Calculated properties

[DFT (PBEsol)] intermetallic TaTi (space group P4/nmm), (100) in-plane biaxial strain of +3%: mean atomic volume = 18 Å3/atom
[DFT (PBEsol)] PrLi2In (space group Fm-3m): density of states within about 0.2 eV of the Fermi energy = 1.930 states/eV per atom, average v_F = 0.671 10⁵ m/s, spin polarization ratio near the Fermi energy = 81.07 %, shear modulus (VRH average) = 30.22 GPa, E_Hill = 71.92 GPa, second-order elastic constant C11 = 75.21 GPa
[PBEsol+SOC] C15 PuPt2: net spin moment = 1.6 μB/atom
[DFT (r2SCAN)] Ti2Co3Cu (space group R-3m) (remark: doubtful): mean atomic volume = 13 Å3/atom
[HISS+SOC] CrTi3C2N2 (space group P3m1): mean atomic volume = 9 Å3/atom
[hybrid DFT (HSE06)] Heusler MnCo2Si (space group Fm-3m), (001) in-plane biaxial strain of +1.2%: density of states within about 0.2 eV of the Fermi energy = 0.214 states/eV per atom, spin polarization ratio near the Fermi energy = 58.94 %, highest spin moment of any atom = 3.455 μ_B; vs experiment: unstrained MnCo2Si (L21, Fm-3m): ordered moment = 3.6 μB (for Mn)
[DFT (r2SCAN)] calcium titanium selenide (Ca2TiSe4) (space group Cmmm): threshold energy for strong absorption (10 per micrometer) = 1.563 eV, spectral reflectance at 589 nm = 26.96 %, 589 nm refractive index = 2.812, optical extinction coefficient at a wavelength of 589 nm = 0.932, 193 nm refractive index = 1.793, optical extinction coefficient at a wavelength of 193 nm = 1.432
[DFT (r2SCAN)] Lu3CAs (space group Cmcm), fixed Sc3CAs cell: ⟨d_NN⟩ = 2.403 angstrom, ⟨d_NN⟩ (Lu site, 2-fold coordination) = 2.330 angstrom
[hybrid DFT (HSE06)] SrCaIrAuIn4 (space group P1), +2% biaxial strain in the (001) plane, other dimensions held: theoretical energy band gap = 0.0 eV
[DFT (r2SCAN)] zinc tin mercury sulfide (Zn3SnHg2S6) (space group P1): theoretical energy band gap = 0.9 eV
[DFT (r2SCAN)] intermetallic ScHf5 (space group Cm), at a pressure of 1 GPa: density of states within about 0.2 eV of the Fermi energy = 0.647 states/eV per atom
[PET-OMat-S (machine-learned potential)] Sn3Ge12Pb (space group P3m1), under uniaxial strain of +1% in the [11-20] direction: mean atomic volume = 28 Å3/atom
[DFT (r2SCAN)] 4H-SnS2 (space group P6_3mc): theoretical energy band gap = 1.8 eV; vs experiment: band gap = 2.22 eV (4-layer polytype, optical absorption)
[DFT (r2SCAN)] LaYAsSb (space group R3m): second-order elastic constant C33 = 108.0 GPa, second-order elastic constant C44 = 54.23 GPa, polycrystalline Poisson's ratio ν (Hill average) = 0.244, longitudinal wave velocity of the polycrystalline aggregate = 4.516 km/s, polycrystalline shear wave velocity = 2.628 km/s, Debye temperature derived from elastic moduli = 280.1 K
[hybrid DFT (HSE06)] Nb3Ru5Ni4 (space group Pmmm): density of states within about 0.4 eV of the Fermi energy = 0.508 states/eV per atom
[MACE-MPA-0 (machine-learned potential)] NpOSe (space group P4/nmm), under uniaxial strain of +0.8% in the [100] direction: energy difference ΔE with respect to the unstrained lattice = 0.437 meV atom⁻¹, axial stress under uniaxial loading (tensile positive) = 0.987 GPa
[SG4] YBO2Se (space group Cmc2_1), under uniaxial strain of +2.4% in the [010] direction: energy difference ΔE with respect to the unstrained lattice = 1.872 meV atom⁻¹, axial stress under uniaxial loading (tensile positive) = 1.424 GPa
[PBEsol+D3] Rb2SrF2I2 (space group I4/mmm): formation enthalpy = -2.8 eV atom⁻¹
[mTASK] C5N4 (space group R3c) (remark: doubtful): average electron effective mass = 3.93 m_0
[DFT (r2SCAN)] intermetallic FeRu7 (space group Fm-3m): density of states within about 0.2 eV of the Fermi energy = 0.928 states/eV per atom, spin polarization ratio near the Fermi energy = -6.60 %, highest spin moment of any atom = 2.755 μ_B
[DFT (LDA)] magnesium mercury telluride (Mg4HgTe5) (space group R-3m): density of states within about 0.2 eV of the Fermi energy = 0.226 states/eV per atom
[optB86b-vdW] nickel aluminum boride (NiAl2B2) (space group P4/mbm): formation enthalpy = -0.2 eV atom⁻¹
[TASK] iridium gold sulfide (IrAuS4) (space group P2/m): reciprocal of the direction-averaged inverse hole effective mass = 0.593 m_0
[hybrid DFT (HSE06)] CsCl-type CaTe, at a pressure of 1 GPa: mean atomic volume = 29 Å3/atom; vs experiment: CaTe (Fm-3m) at ambient pressure: volume = 31.93 Å³/atom (diffraction)
[DFT (r2SCAN)] cesium mercury thallium chloride (CsHgTlCl6) (space group P312), under uniaxial strain of +3% in the [11-20] direction: mean atomic volume = 35 Å3/atom
[PET-MAD-S 1.6 (machine-learned potential)] Cu2CdGeS4 (space group P1): mean atomic volume = 20 Å3/atom; vs experiment: Cu2CdGeS4 (Pmn21): volume = 19.85 Å³/atom (diffraction)
[DFT (r2SCAN)] Y2CoIr2Ni (space group C2/m): theoretical energy band gap = 0.0 eV
[MACE-MPA-0 (machine-learned potential)] barium lanthanum yttrium sulfide (Ba8LaYS10) (space group P4): formation enthalpy = -2.0 eV atom⁻¹
[DFT (r2SCAN)] cesium cadmium lead oxide (Cs2CdPbO4) (space group P1): average electron effective mass = 0.38 m_0
[HSE06+D3(BJ)] hafnium titanium vanadium telluride (HfTiVTe6) (space group P3m1), (0001) in-plane biaxial strain of +0.8%: highest spin moment of any atom = 1.924 μ_B
[DFT (r2SCAN)] niobium boride (Nb3B4) (space group Immm), under uniaxial strain of +1.2% in the [100] direction: density of states within about 0.2 eV of the Fermi energy = 0.276 states/eV per atom, energy difference ΔE with respect to the unstrained lattice = 2.317 meV atom⁻¹, axial stress under uniaxial loading (tensile positive) = 5.956 GPa
[HSE06+D3] B2S2O9 (space group C2), (001) in-plane biaxial strain of +1.5%: average electron effective mass = 0.60 m_0